First-principles data

[r²SCAN] Sc2AlN3 (space group No. 139): average volume per atom = 10.5 Å³/atom
[r²SCAN] SrSnTeO6 (space group No. 149): average volume per atom = 14.6 Å³/atom
[PBEsol] HfIrCoZn (space group No. 216): average volume per atom = 14.2 Å³/atom
[r²SCAN] In4AlGaAs2Sb4 (space group C222): average volume per atom = 24.6 Å³/atom
[EAM (force field)] ZrTi2Ni9 (space group No. 166): average volume per atom = 12.4 Å³/atom
[HSE06] FeCoPd2Ni5 (space group Cm): average volume per atom = 12.6 Å³/atom
[PBEsol] FeSi-type PdGa: average volume per atom = 14.5 Å³/atom; vs lab value: volume = 14.68 Å³/atom (295 K, diffraction)
[PET-OMat-S (machine-learned potential)] Ta3Ni (space group No. 223): average volume per atom = 16.4 Å³/atom
[MACE-MPA-0 (machine-learned potential)] MnIr2Al4 (space group No. 166): average volume per atom = 15.0 Å³/atom
[PET-OMat-S (machine-learned potential)] Ge5S6 (space group C2/m): average volume per atom = 20.6 Å³/atom
[LDA] CsMgTlF4 (space group No. 107): average volume per atom = 16.1 Å³/atom
[PBEsol] Cs2HgClBr3 (space group No. 71): average volume per atom = 37.3 Å³/atom
[PBEsol] WTaMoRu5 (space group No. 8): average volume per atom = 14.4 Å³/atom
[HSE06] InAlBP3 (space group P3m1): average volume per atom = 19.1 Å³/atom
[Tersoff (force field)] Si4C (space group I41/amd) (remark: doubtful: it relaxed to a cell whose proportions differ from the given one's by over 8%): average volume per atom = 15.3 Å³/atom
[HISS] TaN (space group No. 109): average volume per atom = 10.6 Å³/atom; vs lab value: TaN (P6/mmm): volume = 11.28 Å³/atom (diffraction)
[PBEsol] ZrTe2 (space group No. 12): average volume per atom = 25.7 Å³/atom
[PET-OMAD-S (machine-learned potential)] LaCuGa (space group No. 189): average volume per atom = 19.9 Å³/atom
[HSE06+D3(BJ)] TaS2 (space group R-3m): average volume per atom = 18.5 Å³/atom; vs lab value: TaS2 (Fmm2): volume = 35.06 Å³/atom (diffraction)
[r²SCAN] Fe4Ni (space group R-3m): average volume per atom = 11.8 Å³/atom
[MACE-MPA-0 (machine-learned potential)] SnGe3Se8 (space group C2): average volume per atom = 29.9 Å³/atom
[r²SCAN] Sc3Rh2PdGa3 (space group P-62m): average volume per atom = 16.8 Å³/atom
[LDA] Mg2GeO4 (space group No. 164): average volume per atom = 10.7 Å³/atom; vs lab value: Mg2GeO4 (Fd-3m): volume = 10.01 Å³/atom (diffraction)
[HSE06] Zn3Cd2HgTe6 (space group No. 8): average volume per atom = 32.1 Å³/atom
[r²SCAN] LiMgSc8Ag2Zn4 (space group No. 10): average volume per atom = 19.7 Å³/atom
[PBEsol] Ca2RuRhO6 (space group No. 12): average volume per atom = 10.9 Å³/atom
[PET-MAD-S 1.6 (machine-learned potential)] PbGeTe6 (space group No. 123): average volume per atom = 31.9 Å³/atom
[PBEsol] LaO3 (space group No. 63): average volume per atom = 13.1 Å³/atom
[PBEsol] Sn4BiP2 (space group No. 12): average volume per atom = 25.0 Å³/atom
[r²SCAN] Mg3Ag2Ga4Al2 (space group No. 164): average volume per atom = 18.8 Å³/atom
[PBEsol] In6Ga2As4Sb3P (space group No. 42): average volume per atom = 28.7 Å³/atom
[r²SCAN] AgAuTe (space group No. 12) (remark: doubtful: it relaxed to a cell whose proportions differ from the given one's by over 8%): average volume per atom = 25.4 Å³/atom